First-principles data

2H-plumbous iodide, gallium substituting for lead, under -0.75% of biaxial strain in the (0001) plane, 1 in 9 by r2SCAN => total spin magnetic moment of the cell 1 μ_B, maximum spin magnetic moment on a single atom 0.312 μ_B
potassium hydride(001) slab in Fm-3m, no. 225, 5.6 Å film by PET-OMat-S+D3(BJ) (machine-learned potential) => surface energy 0.22 J/m^2
GeSiN2O(100) slab in P21, no. 4, 4.8 Å film by PBE => calculated E_g^dir 2.919 eV
elemental silicon-I(001) slab, 9.5 Å film, hydrogen-capped by HSE06@PBE => calculated E_g^dir 1.957 eV [lab value: bulk Si (Fd-3m): smallest direct gap = 3.38 eV (298 K, approximate, transition at zone centre, electromodulation reflectance)]
potassium bismuthate in R-3, no. 148 by PBE => static k value 9.9
Sn3SeTe2(11-20) slab in P-3m1, no. 164, 6.7 Å film by PBE => mean nearest-neighbour distance 3.021 Å, film thickness measured between the outermost atomic centers 4.362 Å, minimum atomic pair distance r_min 2.891 Å
SiO2 in P1, N substituting for O (site 5 of 8), 6.25% N by PBEsol => total spin magnetic moment of the cell 1 μ_B, maximum spin magnetic moment on a single atom 0.524 μ_B
wolframite indium orthotantalate by PBEsol => V/N 12.1 Å^3/atom [lab value: volume = 11.98 Å³/atom (diffraction)]
LiZnSb in F-43m, Sn substituting for Sb, 1 in 8 by PBEsol (remark: doubtful) => total spin magnetic moment of the cell 0.371 μ_B, maximum spin magnetic moment on a single atom 0.050 μ_B
NbV(010) slab in Cmmm, no. 65, 18.6 Å film by PBE => mean nearest-neighbour distance 2.659 Å, film thickness measured between the outermost atomic centers 16.27 Å, minimum atomic pair distance r_min 2.623 Å
Mg2Si in Fm-3m, (110) surface, 6.7 Å film by HSE06 => calculated E_g^dir 0.312 eV [lab value: bulk Mg2Si (fluorite, Fm-3m): smallest direct gap = 2.1 eV (Γ15 to Γ1 transition, from optical spectra)]
Sr2GaVO6 in Fm-3m, no. 225, neutral gallium vacancy, 40-atom cell by PBEsol => mean outward displacement of first-shell atoms from the defect site 0.074 Å, largest displacement of a host atom 0.094 Å
Ti2HfCN2 in Immm, Bi substituting for Ti, 10% Bi by r2SCAN => DOS within ~0.4 eV of E_F 0.312 states/eV per atom
CoFe, (11-20) film, about 9 Å thick by PBE (remark: doubtful) => lattice parameter a 3.921 Å, b-axis lattice constant 4.256 Å
thortveitite (scandium pyrosilicate) in C2/m, no. 12, titanium substituting for scandium, 1 in 10 by r2SCAN => total spin magnetic moment of the cell 1 μ_B, maximum spin magnetic moment on a single atom 0.725 μ_B
BaPd2As2 in P4/mmm, no. 123 by r2SCAN => V/N 22.3 Å^3/atom